Simulation summary

According to HSE06@PBE, a neutral F$_\text{i}$ center in LiF (lithium fluoride) (space group Fm$\bar{3}$m) (32-atom supercell) has a theoretical largest E$_g$ near the Fermi energy of 7.372 eV, a theoretical gap between the highest occupied and lowest unoccupied levels of 3.820 eV, a total magnetization of the cell of 1 μ_B and a maximum local spin moment of 0.351 μ_B. In the lab, undoped LiF (Fm-3m) shows a band gap of 13.7 eV (single crystal, optical absorption). According to PBE+U, delafossite copper indium oxide has a theoretical largest E$_g$ near the Fermi energy of 0.500 eV and a theoretical gap between the highest occupied and lowest unoccupied levels of 0.500 eV. At the HSE06 level, a neutral O$_\text{i}$ center in ReO3-type tungstic oxide (32-atom supercell) (remark: doubtful) shows a theoretical largest E$_g$ near the Fermi energy of 1.042 eV. In the lab, WO3 (P21/c) shows a band gap of 2.7 eV (n-type). According to PBEsol, Al2 Bi1 O6 Sc1 (space group R3) has a theoretical largest E$_g$ near the Fermi energy of 2.908 eV and a theoretical gap between the highest occupied and lowest unoccupied levels of 2.908 eV. According to r²SCAN, Pb5S2Se3 (space group C2/m) has a theoretical largest E$_g$ near the Fermi energy of 0.665 eV and a theoretical gap between the highest occupied and lowest unoccupied levels of 0.665 eV. At the r²SCAN level, a Cd$_\text{In}$ center in Al2 As1 In1 P2 (space group P3m1) (x_Cd = 25%) (remark: doubtful: the moment doesn't fit the electron count, so bands are partly filled on this k-mesh) shows a theoretical largest E$_g$ near the Fermi energy of 0.775 eV and a theoretical gap between the highest occupied and lowest unoccupied levels of 0.000 eV. At the HSE06@PBE level, Al4 O8 Sn1 (space group C2/m) shows a theoretical largest E$_g$ near the Fermi energy of 5.399 eV and a theoretical gap between the highest occupied and lowest unoccupied levels of 5.399 eV. According to HSEsol, tetragonal SrC2 (space group I4/mmm) has a theoretical largest E$_g$ near the Fermi energy of 2.858 eV and a theoretical gap between the highest occupied and lowest unoccupied levels of 2.858 eV. At the HSE06@PBE level, B-tantalum(V) oxide (space group C2/c) shows a theoretical largest E$_g$ near the Fermi energy of 4.973 eV and a theoretical gap between the highest occupied and lowest unoccupied levels of 4.973 eV. In the lab, Ta2O5 (phase not stated) shows a band gap of 4.0 eV. At the LDA level, a neutral S vacancy in 2H-WS2 (space group P63/mmc) (24-atom cell) shows a theoretical largest E$_g$ near the Fermi energy of 0.391 eV and a theoretical gap between the highest occupied and lowest unoccupied levels of 0.391 eV. As measured, undoped WS2 (P63/mmc) has a band gap of 1.32 eV (indirect, bulk). According to PW91, Ge1 Mg4 O8 Si1 (space group P3m1) has a theoretical largest E$_g$ near the Fermi energy of 3.852 eV and a theoretical gap between the highest occupied and lowest unoccupied levels of 3.852 eV. At the r²SCAN level, Ag substituting for Mg in MgPbO3 (space group R3c) (12.5% Ag) shows a theoretical largest E$_g$ near the Fermi energy of 0.915 eV and a theoretical gap between the highest occupied and lowest unoccupied levels of 0.000 eV. According to PBE+D2, ZrOS (space group P213) has a theoretical largest E$_g$ near the Fermi energy of 2.435 eV and a theoretical gap between the highest occupied and lowest unoccupied levels of 2.435 eV. According to r²SCAN+D4, Al2 Ga1 In3 N6 (space group P1) has a theoretical largest E$_g$ near the Fermi energy of 1.314 eV and a theoretical gap between the highest occupied and lowest unoccupied levels of 1.314 eV. According to r²SCANh, Al3 Ga1 O6 (space group Cm) has a theoretical largest E$_g$ near the Fermi energy of 5.615 eV and a theoretical gap between the highest occupied and lowest unoccupied levels of 5.615 eV. Experiment gives Al3 Ga1 O6 (alloy, R-3c) a band gap of 7.88 eV (film, XPS energy-loss onset). According to HSE06@PBE, Mg2SnGeO6 (space group R3) has a theoretical largest E$_g$ near the Fermi energy of 4.887 eV and a theoretical gap between the highest occupied and lowest unoccupied levels of 4.887 eV. According to PBE0, B1 Ca3 N3 (space group P4/mmm) has a theoretical largest E$_g$ near the Fermi energy of 2.005 eV and a theoretical gap between the highest occupied and lowest unoccupied levels of 2.005 eV. According to PBE0, a neutral V$_\text{O}$ center (site 1 of 2) in Hf1 O8 Si2 Zr1 (space group I$\bar{4}$m2) (36-atom supercell) has a theoretical largest E$_g$ near the Fermi energy of 4.705 eV and a theoretical gap between the highest occupied and lowest unoccupied levels of 4.705 eV. At the PBE+U level, a Cr$_\text{Ge}$ center in Ge1 O4 Sn1 (space group Cmmm) (1 in every 4 substituted) (remark: doubtful) shows a theoretical largest E$_g$ near the Fermi energy of 0.484 eV. At the HSE03 level, a neutral V$_\text{Zn}$ center (site 1 of 2) in Cd1 Mg1 O6 Zn4 (space group R3) (24-atom supercell) (remark: doubtful: the moment doesn't fit the electron count, so bands are partly filled on this k-mesh) shows a theoretical largest E$_g$ near the Fermi energy of 1.724 eV, a theoretical gap between the highest occupied and lowest unoccupied levels of 0.000 eV, a total magnetization of the cell of 1.5 μ_B and a maximum local spin moment of 0.582 μ_B. At the r²SCAN level, a Hf$_\text{Zr}$ center (next to 4 S and 4 Se) in a sheet of S2 Se1 Zr1 (1 in every 8 substituted) shows a theoretical largest E$_g$ near the Fermi energy of 1.289 eV and a theoretical gap between the highest occupied and lowest unoccupied levels of 1.289 eV. According to PBEsol, a N$_\text{O}$ center in rutile hafnium dioxide (x_N = 12.5%) has a theoretical largest E$_g$ near the Fermi energy of 2.307 eV and a theoretical gap between the highest occupied and lowest unoccupied levels of 0.000 eV. In experiments on undoped HfO2 (P21/c), the band gap is 5.9 eV. At the HSE06@PBE level, a P$_\text{Se}$ center (2-fold site) in Ba3 H6 N2 Se12 Sr1 (space group P$\bar{6}$) (1 in every 12 substituted) shows a theoretical largest E$_g$ near the Fermi energy of 0.866 eV, a theoretical gap between the highest occupied and lowest unoccupied levels of 0.866 eV, a total magnetization of the cell of 1 μ_B and a maximum local spin moment of 0.315 μ_B. At the PBE0@PBE level, a neutral O interstitial in perovskite KMgF3 (space group Pm-3m) (40-atom cell) shows a theoretical largest E$_g$ near the Fermi energy of 7.055 eV and a theoretical gap between the highest occupied and lowest unoccupied levels of 7.055 eV.